| Crystal | Symmetry | System | Theory | Remark | Highest Γ-point phonon frequency [1/cm] | lab value |
|---|---|---|---|---|---|---|
| InGa3P3As | R3m | - | PBEsol | without LO-TO splitting | 362 | - |
| PdAu2 | C2/m | - | PBEsol | without LO-TO splitting | 183 | - |
| ZnTe (zinc telluride) | No. 136 | - | PBEsol | without LO-TO splitting | 196 | ZnTe (F-43m): highest zone-centre phonon = 176.8 cm⁻¹ (inelastic neutron scattering at room temperature) |
| Pb2Ge3C | Imm2 | on the lattice of Sn2Ge3C | r2SCAN | without LO-TO splitting | 650 | - |